Computed values

Crystal & Symmetry & System & Functional & Average volume per atom [Å³ per atom] & measured \\
\hline
Ag$_{2}$ZnSiS$_{2}$Te$_{2}$ & C2, No. 5 & - & PET-OMat-S (machine-learned potential) & 26 & - \\
TaNi$_{2}$Ag & P4/mmm, No. 123 & - & vdW-DF2 & 16 & - \\
CuHg$_{2}$InTe$_{4}$ & Cm, No. 8 & - & r²SCAN & 33 & - \\
Ba$_{3}$CaBiTe$_{2}$Br & Immm, No. 71 & - & HSE & 41 & - \\
TaTiSi & I4/mmm, No. 139 & - & optB88-vdW & 16 & - \\
Hf$_{2}$ZrTa$_{3}$Cu$_{2}$ & I4mm, No. 107 & - & r²SCAN & 18 & - \\
CaSnO3 & Imma & - & r²SCAN & 13 & CaSnO3 (Pm-3m): volume = 10.97 Å³/atom (diffraction) \\
CaGaTaO$_{5}$ & C2/c, No. 15 & - & GGA-PBEsol & 13 & - \\
AgAlSe2 & P3m1 & - & GGA-PBEsol & 21 & AgAlSe2 (I-42d): volume = 23.83 Å³/atom (diffraction) \\
SnSbAsO$_{6}$ & P312, No. 149 & - & MACE-MPA-0 (machine-learned potential) & 14 & - \\
Mn2CoGe & F-43m & -1.5% uniaxial strain along [001] & GGA-PBEsol & 11 & - \\
Ga$_{3}$AlAsSb$_{2}$P & Pm, No. 6 & - & GGA-PBEsol & 25 & - \\